DFT results

Task: estimate the HSE06 hybrid DFT result for Ag2 Ge1 Hg1 S4 [I-42m, no. 121] (-2% biaxial strain in the (001) plane).
Answer: mean atomic volume 23.0 Å³ per atom

Q: What does DFT-LDA give for 1T-TiTe₂ (+0.5% uniaxial strain along [1-100])?
A: The mean atomic volume is 25.4 Å³ per atom.
When unstrained TiTe2 (P-3m1) is measured, the volume is 26.76 Å³/atom (diffraction).

Task: estimate the r2SCAN meta-GGA result for Ag3 Ba2 Li1 Y2 [I4mm, no. 107].
Answer: mean atomic volume 29.0 Å³ per atom

Q: What does HSE06 hybrid DFT give for ScZr2ZnN [P4/mmm]?
A: The mean atomic volume is 17.1 Å³ per atom.

Q: What does MACE-MPA-0 (machine-learned potential) give for Hf2 N4 Nb1 Ti1 [P3m1, no. 156]?
A: The mean atomic volume is 10.9 Å³ per atom.

Q: What does DFT-LDA give for HfNb [Fd-3m]?
A: The mean atomic volume is 18.8 Å³ per atom.

Q: What does HSEsol give for Nb4 Ta3 [I4/mmm, no. 139] (-0.75% biaxial strain in the (110) plane)?
A: The mean atomic volume is 17.5 Å³ per atom.

Task: estimate the HSE06 hybrid DFT result for Al2 P1 Sb1 [R3m, no. 160] (+1.5% uniaxial strain along [0001]).
Answer: mean atomic volume 24.9 Å³ per atom